Simulation summary

We ran DFT (LDA) on tetragonal TiMo5(101) surface [P4/mmm] (slab thickness = 12.0 Å) and found that its work function φ is 4.1 eV.

When trigonal B3PAsSb(11-20) surface [P3m1] (slab thickness = 5.1 Å) is calculated with DFT (LDA), the work function φ is 5.7 eV.

We ran DFT-PBEsol on As substituting for Se (next to 3 Bi and 3 Sb) in a sheet of GeBiSbSe4 (1 in 16) (remark: doubtful) and found that its work function φ is 5.5 eV.

Measurements on VO2 (P21/c) find a work function of 4.81 eV. When tetragonal rutile vanadium(IV) oxide(100) surface (slab thickness = 11.3 Å) is calculated with DFT (LDA), the work function φ is 6.0 eV.

We ran DFT-PBEsol on tetragonal LaPd2Sb2(100) surface [P4/nmm] (slab thickness = 9.3 Å) and found that its work function φ is 4.2 eV.

When a vanadium-on-molybdenum substitution (site 2 of 3) in a sheet of TaMo3Se8 (1/9 substitution) is calculated with DFT-PBEsol, the work function φ is 5.4 eV.

When orthorhombic nickel monogermanide(010) surface (slab thickness = 5.2 Å) is calculated with DFT-PBEsol, the work function φ is 4.6 eV.

When Ag (Fm-3m) is measured, the work function is 4.64 eV. When hcp elemental silver(0001) surface [P63/mmc] (slab thickness = 16.4 Å) is calculated with PBE+D3(BJ) (remark: doubtful: the k-mesh, or the interpolation on it, may be too coarse), the work function φ is 4.6 eV.

We ran DFT-PBEsol on the (11-20) surface of PtPb [P63/mmc] (4.3 Å film) and found that its work function φ is 4.2 eV.

When FeB-type zirconium monogermanide(010) surface (slab thickness = 5.9 Å) is calculated with DFT-PBE, the work function φ is 3.7 eV.

When WSi2 (I4/mmm) is measured, the work function is 4.7 eV (300 K). We ran DFT-PBE on C40 tungsten silicide(0001) surface (slab thickness = 11.1 Å) and found that its work function φ is 4.4 eV.

We ran DFT-PBEsol on trigonal Nb2Mn(0001) surface [P-3m1] (slab thickness = 5.7 Å) (remark: doubtful) and found that its work function φ is 3.0 eV.

We ran DFT-PBEsol on the (10-10) surface of MnCu [R-3m] (4.2 Å film) (remark: doubtful) and found that its work function φ is 4.7 eV.

In experiments on CdS (P63mc), the work function is 5.01 eV. When wurtzite cadmium(II) sulfide(10-10) surface [P63mc] (slab thickness = 3.6 Å) is calculated with AM05 (remark: doubtful), the work function φ is 6.2 eV.

When the (10-10) surface of Ba4HgCdSn2 [R-3m] (5.2 Å film) is calculated with DFT-PBE, the work function φ is 2.3 eV.

We ran DFT-PBEsol on tetragonal NaBi(110) surface [P4/mmm] (slab thickness = 9.7 Å) and found that its work function φ is 3.2 eV.

We ran DFT-PBEsol on orthorhombic NiCuZn2(110) surface [Pmmm] (slab thickness = 6.3 Å) and found that its work function φ is 4.9 eV.

When orthorhombic Ti2HfCN2(010) surface [Imm2] (slab thickness = 8.7 Å) is calculated with DFT-PBE, the work function φ is 3.0 eV.

We ran DFT-PBEsol on monoclinic MoCrSiGe(001) surface [P21] (slab thickness = 4.8 Å) and found that its work function φ is 4.5 eV.

When a (110) film of SrCd (about 11 Å thick) is calculated with DFT-PBEsol, the work function φ is 2.9 eV.

In experiments on La (A3 (hexagonal), P63/mmc), the work function is 3.3 eV (thermionic emission). When fcc lanthanum metal(001) surface (slab thickness = 15.3 Å) is calculated with DFT-PBE, the work function φ is 2.8 eV.

We ran DFT-PBE on orthorhombic W2MoSi6(001) surface [C222] (slab thickness = 19.8 Å) and found that its work function φ is 4.3 eV.

We ran DFT-HSE06 on cubic ZrPtGe(110) surface [F-43m] (slab thickness = 6.5 Å) and found that its work function φ is 4.0 eV.

In experiments on MoSe2 (hexagonal monolayer, P63/mmc), the work function is 4.27 eV (monolayer, 300 K, UPS secondary electron onset). We ran r2SCAN+rVV10 on a two-dimensional crystal of monoclinic MoSe2 (molybdenum(IV) selenide) [P21/m] (2 ML) (remark: doubtful: the result may have an error that comes from the set-up or the analysis) and found that its work function φ is 5.3 eV.